{"compound": "Cr5S9", "space_group": "R-3m, no. 166", "method": "r²SCAN", "calculated VBM–CBM gap [eV]": 0.00}
{"compound": "GaAlN2", "space_group": "Pmc21", "method": "HSE06 with spin-orbit coupling where it matters, over all directions", "average electron effective mass [mₑ]": 0.27}
{"compound": "GaInMg6Te24Zn16", "space_group": "P1, no. 1", "system": "no spin", "method": "HSEsol", "enthalpy of formation [eV atom⁻¹]": -0.63}
{"compound": "Co3Zn4", "space_group": "P-3m1", "method": "r²SCAN", "mass density [g/cm3]": 8.34, "energy relative to competing phases [meV per atom]": 95, "cohesive energy Ec [eV atom⁻¹]": 2.84, "density of states at the Fermi level [per eV per atom]": 0.37}
{"compound": "As2K3", "space_group": "P21, no. 4", "method": "r2SCAN+rVV10", "magnetic moment per atom [μB/atom]": 0.00}
{"compound": "InTa4Te8", "space_group": "R3m, no. 160", "system": "(11-20) surface", "method": "r²SCAN", "r²SCAN adsorption energy E_ads of molecularly adsorbed CH4 [eV]": -0.37}
{"compound": "As2Mg2O7", "space_group": "P21/c, no. 14", "method": "r²SCAN", "self-trapping energy of the hole polaron [eV]": 0.95, "energy of the self-trapped hole level above the valence band maximum [eV]": 2.40, "depth of the self-trapped hole level on O [eV]": 2.40}
{"compound": "D019 YAl3", "space_group": "P63/mmc", "method": "r²SCAN", "mean formation energy of a set of vacancies [eV]": 1.65}
{"compound": "H3K8O", "space_group": "P4/nmm, no. 129", "method": "r2SCAN+rVV10", "calculated VBM–CBM gap [eV]": 0.00}
{"compound": "CrVO4-type InO4P", "method": "HSE", "calculated VBM–CBM gap [eV]": 4.54, "experimental value": "band gap = 3.8 eV"}
{"compound": "Co2(SeO3)(TeO3)", "space_group": "R-3", "method": "r2SCAN+U+rVV10", "maximum magnetic moment on an individual atom [μ_B]": 2.60, "saturation magnetisation μ_0M_s [T]": 0.00, "lowest energy among non-FM spin configurations, referenced to FM [meV per magnetic atom]": -5.5}
{"compound": "Ba3PtS6Zr", "space_group": "C2/c, no. 15", "method": "r²SCAN", "G-modulus [GPa]": 24, "tensile modulus [GPa]": 62}
{"compound": "Mg2HfTiO6", "space_group": "R3", "method": "r2SCAN+U", "bulk modulus K [GPa]": 166}
{"compound": "O3Sc2", "space_group": "R-3c, no. 167", "system": "(01-12) surface", "method": "r²SCAN", "surface energy σ [J m-2]": 1.35}
{"compound": "Al8OsW11O48", "space_group": "P2", "method": "HSE", "calculated VBM–CBM gap [eV]": 2.51}
{"compound": "Co2CuIn7", "space_group": "I4/mmm, no. 139", "method": "r2SCAN+rVV10", "bulk modulus K [GPa]": 79}
{"compound": "InSe", "space_group": "P-3m1, no. 164", "method": "r²SCAN", "bulk modulus K [GPa]": 19, "experimental value": "InSe (3-layer polytype, R3m): bulk modulus = 24 GPa (single crystal, single-crystal X-ray diffraction under pressure)"}
{"compound": "LuPdSn", "space_group": "F-43m", "system": "neutral Sn vacancy, Sn-rich", "method": "r²SCAN", "defect formation enthalpy ΔHf [eV]": 2.53}
{"compound": "Ba2MoO5", "space_group": "Pna21", "method": "r2SCAN+U", "mass density [g/cm3]": 6.05, "energy relative to competing phases [meV per atom]": -34}
{"compound": "Mg2NiO4", "space_group": "P4122, no. 91", "method": "r²SCAN", "mass density [g/cm3]": 4.09, "energy relative to competing phases [meV per atom]": 10, "cohesive energy Ec [eV atom⁻¹]": 4.89}
{"compound": "B3Ba5NaO9Te", "space_group": "I4cm, no. 108", "method": "HSE", "calculated direct band gap [eV]": 2.35, "mass density [g/cm3]": 4.74}
{"compound": "Ni2O5Zn", "space_group": "C2/m, no. 12", "method": "r²SCAN", "G-modulus [GPa]": 31, "tensile modulus [GPa]": 84}
{"compound": "Cu2W4O13", "space_group": "P-1", "system": "(100) surface", "method": "r²SCAN", "IP [eV]": 5.56}
{"compound": "O32PRuSn2Zr12", "space_group": "I-42m, no. 121", "method": "r²SCAN", "mean atomic volume [Å^3/atom]": 11.2}
{"compound": "CdIn2SnP4", "space_group": "I-42m", "method": "a learned potential, on slabs that it relaxed and DFT didn't", "weighted surface energy ⟨γ⟩ from the Wulff construction (slabs optimised with an ML potential, not with DFT) [J m-2]": 0.90, "relative area of the predominant {hkl} family on the equilibrium crystal shape (ECS), from MLIP-optimized slabs without DFT reoptimization [%]": 39, "Wulff shape flatness (MLIP-relaxed slabs, no DFT relaxation)": 1.02, "equilibrium crystal shape (ECS) elongation from MLFF-relaxed slabs without DFT relaxation": 1, "Wulff shape sphericity (MLIP-relaxed slabs, no DFT relaxation)": 0.95}
{"compound": "Cu3PSSe3", "space_group": "Cm, no. 8", "method": "r²SCAN", "mass density [g/cm3]": 5.20, "energy relative to competing phases [meV per atom]": 11, "cohesive energy Ec [eV atom⁻¹]": 3.44}
{"compound": "B2O4Sn", "space_group": "Ama2, no. 40", "method": "r²SCAN", "calculated VBM–CBM gap [eV]": 3.94}
{"compound": "CCl14Ti6", "space_group": "Cmce, no. 64", "method": "r2SCAN+U", "maximum magnetic moment on an individual atom [μ_B]": 0.68, "saturation magnetisation μ_0M_s [T]": 0.00, "lowest energy among non-FM spin configurations, referenced to FM [meV per magnetic atom]": -44}
{"compound": "Be4AlC2N", "space_group": "P3m1", "method": "r2SCAN+rVV10", "bulk modulus K [GPa]": 204}
{"compound": "CsCl-type TlBr", "space_group": "Pm-3m", "method": "r2SCAN+rVV10", "enthalpy of formation [eV atom⁻¹]": -0.95, "experimental value": "formation enthalpy = -172.4 kJ/mol (298 K)"}
{"compound": "Cs2MgHfS4", "space_group": "Fddd", "method": "r2SCAN+rVV10", "magnetic moment per atom [μB/atom]": 0.00}
{"compound": "Pd3Se", "space_group": "Cmcm", "method": "GGA-PBEsol", "bulk modulus K [GPa]": 135}